Simulation summary

We ran PBEsol on a S_Co× center in Co₃Sn₂S₂ (R-3m, rhombohedral) (28-atom supercell, referenced to the pure elements) and found that its energy of formation is 2.85 eV. When zinc-blende AlSb is calculated with PBE, the unit-cell parameter a is 6.232 Å, the density is 4.082 g cm⁻³, the mean distance to the closest neighbouring atom is 2.699 Å and the shortest nearest-neighbor distance is 2.699 Å. As measured, AlSb (F-43m) has a = 6.13 Å (zincblende, 293 K) and a density of 4.3 g/cm³. We ran AM05+U on Li₈SbAsV₂O₁₂ (C2, monoclinic) (remark: not the ground state) and found that its magnetic moment is 0.17 μB/atom. We ran vdW-DF-cx on a Ge_Al center (site 5 of 7) in Al₇P₂As₅ (R3m, rhombohedral) (with 14.3% germanium) and found that its calculated ε(lowest unoccupied) − ε(highest occupied) is 0.000 eV. When a Bi_Se center in TiSnS₃Se (P3m1, trigonal) (1/4 substitution) is calculated with r2SCAN+D3(BJ), the calculated largest energy gap near the Fermi level is 0.279 eV and the calculated ε(lowest unoccupied) − ε(highest occupied) is 0.000 eV. We ran LDA on a sheet of HfTe2 (P-3m1) (1 layer) and found that its vacuum work function is 4.90 eV. We ran LDA on NbWTi₂O₈ (Pm, monoclinic) (remark: doubtful: it includes the strain energy of another functional's geometry) and found that its ΔEf is -3.00 eV per atom. When Hf substituting for Ta in TaNbCo4 (F-43m) (1 in 4) is calculated with PBEsol, the unit-cell parameter a is 6.654 Å, the average distance from the dopant site to its 16 nearest neighbors is 2.814 Å and the ΔV_atom/V_atom is 0.758 %. When a sheet of In3GaSe3S (Cm) (2 layers) is calculated with r2SCAN+D3(BJ) (remark: doubtful), the electron affinity χ is 4.39 eV. When Li₃P (P6/mmm, hexagonal) is calculated with PBEsol, the average volume per atom is 19.4 Å^3/atom. In experiments on Li3P (P63/mmc), the volume is 14.63 Å³/atom (167 K, diffraction). We ran PBE on the (0 0 1) facet of ε-Cu₃Sn (Pmmn, orthorhombic) (9.6-Å-thick slab) and found that its electronic density of states near the Fermi level (within about 0.2 eV) is 0.388 states/eV per atom. We ran r2SCAN on LuNaSSe (I4₁md, tetragonal) and found that its calculated direct band gap is 2.318 eV. We ran LDA on the (11-20) facet of BaSi₂ (P6/mmm, hexagonal) (8.2-Å-thick slab) and found that its electronic density of states near the Fermi level (within about 0.2 eV) is 0.305 states/eV per atom. We ran WC on the (1 1 0) facet of TiNbC₂ (P4/mmm, tetragonal) (6.6-Å-thick slab) and found that its electronic density of states near the Fermi level (within about 0.2 eV) is 0.259 states/eV per atom. When GeSeS (I2₁2₁2₁, orthorhombic) is calculated with PW91, the CBM effective mass is 0.52 m_0. We ran PET-OMAD-S (machine-learned potential) on a Ga_Si center (site 1 of 8) in Ti₇PtSi₈ (Pm, monoclinic) (1/16 substitution) and found that its substitution energy E_sub is 0.35 eV.